First-principles data

crystal  symmetry  system  theory  remark  result  expt.
AlB2-type YbB<sub>2</sub>  -  -  r2SCAN  -  resistivity × MFP, worst axis 12.2 ×10⁻¹⁶ Ω m²  -
Ti<sub>6</sub>Co<sub>5</sub>Rh  Immm, No. 71  -  r2SCAN  -  average Ti Bader charge 1.34 e; average Co Bader charge -1.24 e; average Rh Bader charge -1.83 e  -
C<sub>13</sub>H<sub>9</sub>N<sub>5</sub>O<sub>5</sub>Zn  C2/c, No. 15  -  r2SCAN+rVV10  -  stiffness matrix element C<sub>46</sub> -8.7 GPa  -
Mg<sub>4</sub>PdAg<sub>2</sub>Au  R-3m, No. 166  -  r2SCAN  -  theoretical band-gap energy (incl. SOC) 0.00 eV  -
Tl4PaSe4  C2/m  -  r2SCAN+rVV10  -  Tl 6s orbital occupancy per atom 1.8; occupied Tl 6s band center relative to the valence band maximum -5.58 eV; Tl 6p orbital occupancy per atom 1.1; Pa 6d orbital occupancy per atom 2.4; Pa 5f orbital occupancy per atom 1.8; occupied Pa 5f band center relative to the valence band maximum -0.98 eV  -
La<sub>3</sub>Pd<sub>4</sub>Zn<sub>4</sub>  C2/m, No. 12  -  r2SCAN  -  Zn 3d orbital occupancy per atom 10; centre of gravity of the occupied Zn 3d states with respect to the Fermi energy -7.42 eV  -
FeCo  Imma, No. 74  -  r2SCAN  -  400–700 nm absorption cross section per volume of a sphere in water in the small-particle limit 14 μm²/μm³; 700–1350 nm absorption cross section per volume of a sphere in water in the small-particle limit 6.5 μm²/μm³  -
Mg<sub>3</sub>PdGa<sub>12</sub>  P4/mmm, No. 123  -  r2SCAN  -  average volume per atom 17.3 Å³/atom  -
Na<sub>2</sub>TcI<sub>6</sub>  R-3, No. 148  -  r2SCAN+rVV10  -  magnitude of m<sub>s</sub>(Tc) with SOC 2.36 μ_B  -
Tl<sub>2</sub>Cu(CO<sub>3</sub>)<sub>2</sub>  P2<sub>1</sub>/c, No. 14  -  r2SCAN+U  -  enthalpy of formation -1.30 eV per atom  -
SrTh(BO<sub>3</sub>)<sub>2</sub>  R-3, No. 148  -  r2SCAN  -  m<sub>e</sub>* in the ab plane 0.62 mₑ; conduction-band effective mass along c 0.73 mₑ  -
La<sub>2</sub>Zn<sub>2</sub>InGa  P3m1, No. 156  -  r2SCAN  -  elastic shear modulus 41.2 GPa; Young's modulus 101 GPa; Poisson's ratio (μ) 0.23; calculated density 6.70 g/cm^3; K 60.9 GPa; A<sub>U</sub> 0.47  -
Sr<sub>3</sub>ZnPtO<sub>6</sub>  R-3c, No. 167  -  r2SCAN shifted to the HSE06 gap  -  n(0) 2.04; high-frequency dielectric constant ε<sub>∞</sub> 4.18; real refractive index (589 nm) 2.09; long-wavelength birefringence 0.094; Δn(589 nm) 0.105; Abbe's number 32  -
Na<sub>3</sub>VO<sub>3</sub>S  R3c, No. 161  -  r2SCAN + spin-orbit coupling  -  spin splitting of the valence band 0.00 meV; spin-orbit-induced spin splitting in the conduction band 0.00 meV  -
Mg<sub>4</sub>Pt<sub>2</sub>In<sub>5</sub>  P2/m, No. 10  -  r2SCAN  -  CIELAB lightness L* 92; color coordinate a* -1; CIELAB b* 3; CIE 1976 a,b chroma 3  -
Sc<sub>4</sub>GeN<sub>3</sub>  P6<sub>3</sub>/mmc, No. 194  -  r2SCAN  metallic, and in good metals electrons carry most of the heat  B/G 1.35; longitudinal acoustic velocity 8.38 km/s; transverse sound velocity 5.12 km/s; average acoustic velocity 5.65 km/s; Debye characteristic temperature 710 K; κ<sub>min</sub> 1.8 W/(m K)  -
cubic CsVF<sub>3</sub>  -  -  HSE06  -  theoretical minimum direct band gap 5.01 eV  -
HfN  P63/mmc  -  r2SCAN  -  unscreened Drude ħω_p 5.41 eV; lowest unscreened intraband plasma energy over electric-field directions 3.73 eV; energy of the lowest plasmon mode 14.63 eV; onset of interband transitions 2.24 eV; solar absorptance α<sub>s</sub> (opaque) 51 %; fraction of daylight transmitted by a 10-nm-thick film 62 %  HfN (Fm-3m): plasma energy = 8.09 eV (film, 295 K, Drude-Lorentz fit to published optical spectra)
Hf<sub>2</sub>TiC<sub>3</sub>  Pnma, No. 62  -  r2SCAN  -  resistivity × MFP, worst axis 32.7 ×10⁻¹⁶ Ω m²  -
Sc<sub>3</sub>NiRu<sub>2</sub>Ga<sub>3</sub>  P-62m, No. 189  -  r2SCAN  -  ε<sub>2</sub> at 3 eV excluding the intraband (Drude) term 15; ε<sub>2</sub> at 5 eV excluding the intraband (Drude) term 9.0  -
WMo<sub>14</sub>Cr  P4/mmm, No. 123  -  r2SCAN  -  bulk modulus 261 GPa  -
Rb<sub>8</sub>Sb<sub>2</sub>Po  Immm, No. 71  121Sb Mössbauer spectrum  r2SCAN+rVV10  -  Sb isomer shift relative to InSb 0.93 mm/s; e²qQ for Sb 2.38 mm/s; EFG V<sub>zz</sub> (Sb) -5.43 ×10²¹ V/m²; η<sub>Q</sub>(Sb) 0.05  -
C<sub>18</sub>H<sub>24</sub>N<sub>6</sub>O<sub>6</sub>S<sub>2</sub>  P-1, No. 2  -  r2SCAN+rVV10  -  B/G 4.49; longitudinal acoustic velocity 3.88 km/s; transverse sound velocity 1.61 km/s; average acoustic velocity 1.82 km/s; Debye characteristic temperature 255 K; κ<sub>min</sub> 0.87 W/(m K)  -
LaScNi<sub>2</sub>Ge<sub>2</sub>  P-3m1, No. 164  -  r2SCAN  -  optical dielectric constant (real part, 633 nm) 4.0; imaginary relative permittivity (2nk) at 633 nm 13  -
V<sub>3</sub>CSb  Cmcm, No. 63  -  r2SCAN  -  enthalpy of formation -0.36 eV per atom  -
LiBaDyTe<sub>3</sub>  Cmcm, No. 63  -  r2SCAN+rVV10  -  energy offset between the first and second valence bands 0.01 eV  -
Mn<sub>2</sub>Fe  I4/mmm, No. 139  -  r2SCAN  -  CIELAB lightness L* 79; color coordinate a* 5; CIELAB b* 1; CIE 1976 a,b chroma 5  -
Mg4Pd2In  P63/mmc  -  r2SCAN  -  resistivity × MFP, worst axis 17.1 ×10⁻¹⁶ Ω m²  -
Y6C2OSe3  C2/m  -  r2SCAN  -  average volume per atom 19.6 Å³/atom  -
TiVP<sub>2</sub>  P-3m1, No. 164  -  r2SCAN  -  optical dielectric constant (real part, 633 nm) 2.6; imaginary relative permittivity (2nk) at 633 nm 17  -
La<sub>6</sub>BiAs<sub>2</sub>S<sub>3</sub>  C2/m, No. 12  -  r2SCAN+rVV10  -  unscreened plasma frequency 3.22 eV; rms Fermi velocity ⟨v_F²⟩^(1/2) 5.31 ×10⁵ m/s; ρλ 26.5 ×10⁻¹⁶ Ω m²; lowest plasma frequency ω<sub>p</sub> 2.90 eV; ħω_p (max) 3.63 eV; product of bulk resistivity and mean free path (ρ<sub>0λ</sub>) along the optimal axis 22.0 ×10⁻¹⁶ Ω m²  -
Rb<sub>3</sub>Ca<sub>2</sub>PbF<sub>9</sub>  P-3m1, No. 164  -  r2SCAN  -  F 2p orbital occupancy per atom 5.8; occupied F 2p band center relative to the valence band maximum -2.57 eV  -